Computed values

B3PW91 predicts that InAlP2 (P-4m2) (+2.4% biaxial strain in the (100) plane, other dimensions held) has a computed bandgap of 2.51 eV. Measurements on Al0.5In0.5P (alloy, F-43m) find a smallest direct gap of 2.69 eV (film, 5 K).
PBEsol gives K1 Na2 Sb1 (Fm-3m) (at a pressure of 3 GPa) a computed bandgap of 1.28 eV. Measurements on K1 Na2 Sb1 (cubic, AlCu2Mn type, Fm-3m) find a band gap of 1.0 eV (p-type).
PBEsol gives Mo1 N2 W1 (P3m1) a computed bandgap of 0.00 eV.
HSE03 predicts that defect chalcopyrite cadmium gallium sulfide (at a pressure of 3 GPa) has a computed bandgap of 3.30 eV. In experiments on CdGa2S4 (I-4) at ambient pressure, the band gap is 3.44 eV (single crystal, photoelectric measurements).
PBEsol gives beryllium (Be) (P63/mmc) (-1.2% uniaxial strain parallel to [0001]) a computed bandgap of 0.00 eV. As measured, unstrained Be (P63/mmc) has a band gap of 0 eV (a metal, no gap).
PBE+D3(BJ) predicts that Cd1 O4 Zn3 (P-43m) has a computed bandgap of 0.48 eV. In experiments on Cd1 O4 Zn3 (alloy, P63mc), the band gap is 2.46 eV (film, near-band-edge luminescence).
HSE06 gives rock salt lead monoselenide (Fm-3m) a computed bandgap of 0.80 eV. Experimentally, it has a band gap of 0.27 eV (powder, diffuse reflectance).
PBE0@PBE gives Ge1 Pt1 Zr1 (F-43m) (ε_biax = +1% in the (111) plane) a computed bandgap of 1.93 eV.
r2SCAN gives rock salt silver monobromide a computed bandgap of 1.25 eV. As measured, it has a band gap of 2.5 eV (powder, UV-vis diffuse reflectance).
GW (G₀W₀@PBE) predicts that zinc blende carborundum (at a pressure of 3 GPa) has a computed bandgap of 2.15 eV. As measured, SiC (cubic, F-43m) at ambient pressure has a band gap of 2.39 eV (300 K).
PBE gives hexagonal titanium diboride (ε_biax = -4.5% in the (0001) plane) a computed bandgap of 0.00 eV. As measured, unstrained TiB2 (P6/mmm) has a band gap of 0 eV (a metal, no gap).
PBE predicts that Li5 Y1 (P6/mmm) has a computed bandgap of 0.00 eV.
WC predicts that In1 Li2 Pd1 (F-43m) has a computed bandgap of 0.00 eV.
WC gives Pb1 Sn3 Te4 (Pm-3m) a computed bandgap of 0.00 eV.
HSE06@PBE predicts that defect chalcopyrite cadmium selenogallate has a computed bandgap of 2.26 eV. In experiments on it, the band gap is 2.43 eV (single crystal, photoelectric measurements).
PBEsol gives Heusler LuPd2Pb a computed bandgap of 0.00 eV.
GW (G₀W₀@LDA) gives 1T-stannic sulfide (ε_biax = -1% in the (0001) plane) a computed bandgap of 2.13 eV. Experiment gives unstrained SnS2 (2H polytype, hexagonal layered, P-3m1) a band gap of 2.25 eV (single crystal, 300 K, FTIR optical absorption).
PBE0 gives rock salt calcium monosulfide (Fm-3m) (ε_biax = +1.5% in the (001) plane) a computed bandgap of 4.32 eV. In experiments on unstrained CaS (Fm-3m), the band gap is 4.4 eV (indirect).
r2SCAN gives Li2O (Fm-3m) (+1.2% biaxial strain in the (111) plane) a computed bandgap of 5.65 eV. In experiments on unstrained Li2O (Fm-3m), the band gap is 8.0 eV.
HSE06@PBE gives dolomite (CaMgC2O6) (ε_biax = -2% in the (0001) plane) a computed bandgap of 7.24 eV.
HSE06@PBE predicts that lithium zirconium nitride (Li2ZrN2) (P-3m1) (under biaxial strain of +1.6% in the (0001) plane, other dimensions fixed) has a computed bandgap of 3.08 eV.
HSE06@PBE gives Li3Sb (Fm-3m) (-0.75% uniaxial strain along [111]) a computed bandgap of 1.19 eV. In the lab, unstrained Li3Sb (β, Fm-3m) shows a band gap of 1.25 eV.
PBEsol predicts that B19 TiPt (Pmma) (on the lattice of MoPt) has a computed bandgap of 0.00 eV.
AM05 predicts that alpha-magnesium dihydride (P42/mnm) ([001], [100] shear strain component = +4.5%) has a computed bandgap of 3.32 eV.
GW (G₀W₀@PBE) gives caesium chloride (CsCl) (Fm-3m) (with the lattice vectors of RbCl) a computed bandgap of 7.47 eV. When unstrained CsCl (Pm-3m) is measured, the band gap is 8.4 eV (approximate, exciton absorption not clearly separated, optical absorption).
SCAN gives La1 Mg3 (Fm-3m) a computed bandgap of 0.00 eV. When La1 Mg3 (Fm-3m) is measured, the band gap is 0 eV (a metal, no gap).
HSE06 gives Cu2CdGeTe4 (I-42m) a computed bandgap of 0.34 eV.
PBE predicts that Cd2STe (P3m1) (remark: doubtful: so small a gap may close between the k-points) has a computed bandgap of 0.02 eV.
PBE0@PBE gives C2 Ge1 Si1 (R3m) (ε_biax = +2.4% in the (0001) plane) a computed bandgap of 1.96 eV.
PBEsol gives S1 Te1 Zn2 (P-4m2) (under biaxial strain of +3.6% in the (001) plane, other dimensions fixed) a computed bandgap of 0.80 eV. In experiments on unstrained ZnS0.5Te0.5 (alloy), the band gap is 2.36 eV.
GW (G₀W₀@PBE) predicts that GeSi3 (P-4m2) has a computed bandgap of 0.87 eV.
HSE06 gives cubic nickel diphosphide (Pa-3) a computed bandgap of 0.00 eV. In the lab, NiP2 (monoclinic, C2/c) shows a band gap of 0.5 eV (polycrystal, thermal gap, extrapolated to 0 K, resistivity versus temperature).